Fe2MnAl (I4/mmm) | r2SCAN | magnetisation: 0.00 T | size of the spin polarisation at Fermi level: 0.00 %; vs experimental value: Fe2MnAl (Fm-3m): saturation moment per atom = 0.3425 μB (2 K, spontaneous magnetization)
TaBe2 (Fd-3m) | r²SCAN-L | magnetisation: 0.00 T | size of the spin polarisation at Fermi level: 0.00 %
CoPt2 (I41/amd) | r2SCAN | magnetisation: 0.77 T | size of the spin polarisation at Fermi level: 40 % | lead of parallel spins over the best other order: 22 meV per magnetic atom
spinel CdMn2O4 | r²SCAN+U | magnetisation: 0.00 T | lead of parallel spins over the best other order: -36 meV per magnetic atom